DFT results

Calculations on hexagonal Zr3PtPdNiSi3 (P-62m) with DFT-PBEsol yield a volume per atom of 16.0 A^3/atom.

With DFT (LDA), we obtain for CsBrI6 (R-3m) a volume per atom of 42.2 A^3/atom.

Calculations on RhSn2 (Fm-3m) with DFT (LDA) yield a volume per atom of 20.5 A^3/atom. Experiment gives RhSn2 (I4/mcm) a volume of 19.25 Å³/atom (diffraction).

Calculations on hexagonal MnCrB4 (P6/mmm) with DFT-PBEsol yield a volume per atom of 7.4 A^3/atom.

With rev-vdW-DF2, we obtain for monoclinic GaBr2I (C2/m) (under 4 GPa pressure) a volume per atom of 29.8 A^3/atom.

With r²SCAN+D3(BJ), we obtain for Ca3YPt4 (I4/mmm) (+0.75% uniaxial strain along [001]) a volume per atom of 20.5 A^3/atom.

Calculations on NaLiZnO2 (P3m1) with MACE-MPA-0 (machine-learned potential) yield a volume per atom of 11.3 A^3/atom.

With HSE12s, we obtain for hexagonal Hf3Pd2Al3 (P-62m) (-1% [1-100] uniaxial strain) a volume per atom of 18.3 A^3/atom.

With SevenNet-0 (machine-learned potential), we obtain for rhombohedral TaNb4N5 (R-3m) (under 6 GPa pressure) a volume per atom of 10.8 A^3/atom.

With DFT-r2SCAN, we obtain for Nb5Cd (Cmmm) a volume per atom of 18.3 A^3/atom.

With PET-OMat-S+D3(BJ) (machine-learned potential), we obtain for monoclinic C3H6N8O (P21/c) (under 4 GPa pressure) a volume per atom of 8.3 A^3/atom. In the lab, C3H6N8O (P21/c) at ambient pressure shows a volume of 9.62 Å³/atom (116 K, diffraction).

With DFT-PBEsol, we obtain for orthorhombic Al2InAs3 (Cmc21) a volume per atom of 24.5 A^3/atom.